DFT results

Crystal	Space group	System	Theory	Remark	Result	observed
GaAlAs2	R-3m	-	PBEsol	-	lattice parameter along the a axis 3.747 Å; lattice constant c 18.22 Å; ρ_calc 5.546 g/cc; average distance from each atom to its closest neighbor 2.631 Å	-
orthorhombic Ge2Si	Imm2	-	r2SCAN	-	lattice parameter along the a axis 3.951 Å; lattice parameter b 11.85 Å; lattice constant c 5.587 Å; ρ_calc 4.402 g/cc; average distance from each atom to its closest neighbor 2.408 Å	-
orthorhombic BaSrAg2Ge6	Amm2	-	r2SCAN	doubtful: the k-mesh, or the interpolation on it, may be too coarse	lattice parameter along the a axis 6.524 Å; lattice parameter b 6.570 Å	-
monoclinic AlSiS	C2/m	-	r2SCAN+rVV10	-	lattice parameter along the a axis 6.404 Å; lattice parameter b 3.701 Å; lattice constant c 11.06 Å; ρ_calc 2.250 g/cc; average distance from each atom to its closest neighbor 2.328 Å; mean S–neighbor distance (3 nearest neighbors) 2.342 Å	-
trigonal MgHg5Se4Te2	P3m1	-	r2SCAN	-	lattice parameter along the a axis 4.442 Å; lattice constant c 21.80 Å; ρ_calc 7.126 g/cc; average distance from each atom to its closest neighbor 2.696 Å; minimum first-shell coordination distance d_min of Te 2.792 Å; longest center-to-vertex distance in the Te coordination polyhedron 2.850 Å	-
cubic HfIrSn	F-43m	-	r2SCAN	-	lattice parameter along the a axis 6.332 Å; ρ_calc 12.81 g/cc; average distance from each atom to its closest neighbor 2.742 Å	-
monoclinic MgGeP2O8	C2/m	+1% strain applied along the [001] axis	r2SCAN	-	lattice parameter along the a axis 7.670 Å; lattice parameter b 5.135 Å; lattice constant c 6.425 Å; ρ_calc 3.765 g/cc; average distance from each atom to its closest neighbor 1.591 Å; minimum first-shell coordination distance d_min of Mg 1.968 Å	-
trigonal NiRe2O8	P-3m1	(0001) in-plane biaxial strain of +3%	r2SCAN+rVV10	-	lattice parameter along the a axis 5.812 Å; average distance from each atom to its closest neighbor 1.752 Å; minimum first-shell coordination distance d_min of Ni 2.020 Å; longest center-to-vertex distance in the Ni coordination polyhedron 2.020 Å	unstrained NiRe2O8 (P-3m1): a = 5.672 Å (single crystal, 295 K, single-crystal X-ray diffraction)
trigonal B3GaN4	P3m1	-	r2SCAN	-	lattice parameter along the a axis 2.707 Å; lattice constant c 9.049 Å; ρ_calc 4.574 g/cc; average distance from each atom to its closest neighbor 1.583 Å	-
tetragonal LuCo2Ge2	I4/mmm	+3% strain applied along the [001] axis	r2SCAN	-	lattice parameter along the a axis 3.845 Å; lattice constant c 10.29 Å; ρ_calc 9.561 g/cc; average distance from each atom to its closest neighbor 2.448 Å; minimum first-shell coordination distance d_min of Ge 2.307 Å; longest center-to-vertex distance in the Ge coordination polyhedron 2.595 Å	-
trigonal CsRbLiRhBr6	P3m1	(11-20) in-plane biaxial strain of +1.5%	r2SCAN	-	lattice parameter along the a axis 7.552 Å; lattice constant c 6.530 Å; ρ_calc 4.202 g/cc; average distance from each atom to its closest neighbor 2.760 Å; minimum first-shell coordination distance d_min of Li 2.701 Å; longest center-to-vertex distance in the Li coordination polyhedron 2.730 Å	-
cubic TaNbCo6	Fm-3m	-	r2SCAN	-	lattice parameter along the a axis 7.202 Å; ρ_calc 11.16 g/cc; average distance from each atom to its closest neighbor 2.546 Å; minimum first-shell coordination distance d_min of Nb 2.546 Å; longest center-to-vertex distance in the Nb coordination polyhedron 2.546 Å	-
rhombohedral Ni5AuSn6	R-3	at p = 12 GPa	r2SCAN	-	lattice parameter along the a axis 6.763 Å; lattice constant c 14.98 Å; ρ_calc 10.10 g/cc; average distance from each atom to its closest neighbor 2.492 Å; minimum first-shell coordination distance d_min of Ni 2.484 Å; longest center-to-vertex distance in the Ni coordination polyhedron 2.660 Å	-
Cd2HgSeS2	Imm2	-	HSE06	-	lattice parameter along the a axis 4.234 Å; lattice parameter b 4.234 Å; lattice constant c 17.92 Å; ρ_calc 5.877 g/cc; average distance from each atom to its closest neighbor 2.575 Å; mean S–neighbor distance (4 nearest neighbors) 2.562 Å	-
cubic Mg2Si	Fm-3m	+1% strain applied along the [111] axis	HSE06	-	lattice parameter along the a axis 6.343 Å; ρ_calc 1.996 g/cc; average distance from each atom to its closest neighbor 2.741 Å; minimum first-shell coordination distance d_min of Si 2.741 Å; longest center-to-vertex distance in the Si coordination polyhedron 2.765 Å; mean lateral strain ε_lat -0.169 %	unstrained Mg2Si (CaF2 type, Fm-3m): density = 1.988 g/cm³; unstrained Mg2Si (Fm-3m): a = 6.34 Å (300 K)
orthorhombic Be2ZnSSe2	Cmc2_1	-	HSE06	-	lattice parameter along the a axis 11.00 Å; lattice parameter b 6.409 Å; lattice constant c 6.086 Å; ρ_calc 4.231 g/cc; average distance from each atom to its closest neighbor 2.186 Å	-
HfZr2S2Se4	P3m1	at 6 GPa	r2SCAN+D3(BJ)	-	lattice parameter along the a axis 3.640 Å; lattice constant c 17.01 Å; ρ_calc 6.302 g/cc; average distance from each atom to its closest neighbor 2.590 Å; minimum first-shell coordination distance d_min of Zr 2.528 Å; longest center-to-vertex distance in the Zr coordination polyhedron 2.655 Å	-
tetragonal MgCdS2	P-4m2	-	r2SCAN	-	lattice parameter along the a axis 4.085 Å; lattice constant c 11.50 Å; ρ_calc 3.474 g/cc; average distance from each atom to its closest neighbor 2.487 Å	-
Si5GeSn4	I-4m2	-	HSE06	-	lattice parameter along the a axis 4.186 Å; lattice constant c 29.59 Å; ρ_calc 4.406 g/cc; average distance from each atom to its closest neighbor 2.552 Å; minimum first-shell coordination distance d_min of Si 2.475 Å; longest center-to-vertex distance in the Si coordination polyhedron 2.589 Å	-
cinnabar CdTe	P3_121	-	PBEsol	-	lattice parameter along the a axis 4.523 Å; lattice constant c 10.26 Å; ρ_calc 6.576 g/cc; average distance from each atom to its closest neighbor 2.833 Å; minimum first-shell coordination distance d_min of Cd 2.833 Å; longest center-to-vertex distance in the Cd coordination polyhedron 2.838 Å	CdTe (cubic, F-43m): density = 5.86 g/cm³
CsCl-type MnRh	-	-	r2SCAN	-	lattice parameter along the a axis 3.022 Å; ρ_calc 9.493 g/cc; average distance from each atom to its closest neighbor 2.617 Å; minimum first-shell coordination distance d_min of Mn 2.617 Å; longest center-to-vertex distance in the Mn coordination polyhedron 2.617 Å	a = 3.051 Å (CsCl type (B2), X-ray diffraction)
monoclinic La3YLu2Se3S3	Cm	-	r2SCAN	-	lattice parameter along the a axis 6.965 Å; lattice parameter b 12.06 Å; lattice constant c 7.253 Å; ρ_calc 6.841 g/cc; average distance from each atom to its closest neighbor 2.780 Å; angle β between the conventional lattice vectors a and c 108.7 °	-
monoclinic NaLiZnSe2	Cm	-	PBEsol	-	lattice parameter along the a axis 7.114 Å; lattice parameter b 4.108 Å; lattice constant c 7.036 Å; ρ_calc 4.090 g/cc; average distance from each atom to its closest neighbor 2.549 Å; mean Se–neighbor distance (4 nearest neighbors) 2.508 Å	-
tetragonal Be2GeSiP4	I-4	-	HSE06	-	lattice parameter along the a axis 5.140 Å; lattice constant c 10.28 Å; ρ_calc 2.967 g/cc; average distance from each atom to its closest neighbor 2.195 Å	-
FrBaF3	R3c	-	HSE06	-	lattice parameter along the a axis 7.161 Å; lattice constant c 17.39 Å; ρ_calc 5.384 g/cc; average distance from each atom to its closest neighbor 2.674 Å	-
CdSnPAs	I212121	+2% biaxial strain in the (100) plane	r2SCAN	-	lattice parameter along the a axis 5.860 Å; lattice parameter b 6.183 Å; lattice constant c 12.06 Å; ρ_calc 5.121 g/cc; average distance from each atom to its closest neighbor 2.582 Å; minimum first-shell coordination distance d_min of P 2.553 Å	-
orthorhombic AuAg4	Immm	-	r2SCAN	-	lattice parameter along the a axis 2.879 Å; lattice parameter b 4.137 Å; lattice constant c 14.54 Å; ρ_calc 12.05 g/cc; average distance from each atom to its closest neighbor 2.879 Å	-
V3Zn6Al2Ga	C2/m	-	r2SCAN	-	lattice parameter along the a axis 9.392 Å; lattice parameter b 5.325 Å; lattice constant c 6.585 Å; ρ_calc 6.747 g/cc; average distance from each atom to its closest neighbor 2.655 Å; angle β between the conventional lattice vectors a and c 91.48 °	-
HgTe	P3221	-	PBEsol	-	lattice parameter along the a axis 4.512 Å; lattice constant c 10.16 Å; ρ_calc 9.131 g/cc; average distance from each atom to its closest neighbor 2.736 Å	HgTe (F-43m): density = 8.17 g/cm³
AuAg2In	Pmmm	-	r2SCAN	-	lattice parameter along the a axis 4.105 Å; lattice parameter b 4.107 Å; lattice constant c 4.358 Å; ρ_calc 11.92 g/cc; average distance from each atom to its closest neighbor 2.903 Å	-
tetragonal NiAu2Zn	P4mm	-	r2SCAN	doubtful: two programs disagree under PBEsol	lattice parameter along the a axis 2.910 Å; lattice constant c 6.918 Å	-
2H-ZnSe	-	-	r2SCAN	-	lattice parameter along the a axis 3.998 Å; lattice constant c 6.573 Å; ρ_calc 5.270 g/cc; average distance from each atom to its closest neighbor 2.452 Å; minimum first-shell coordination distance d_min of Se 2.452 Å; longest center-to-vertex distance in the Se coordination polyhedron 2.457 Å	a = 4, c = 6.54 Å (wurtzite, 300 K), density = 5.26 g/cm³ (wurtzite, 300 K)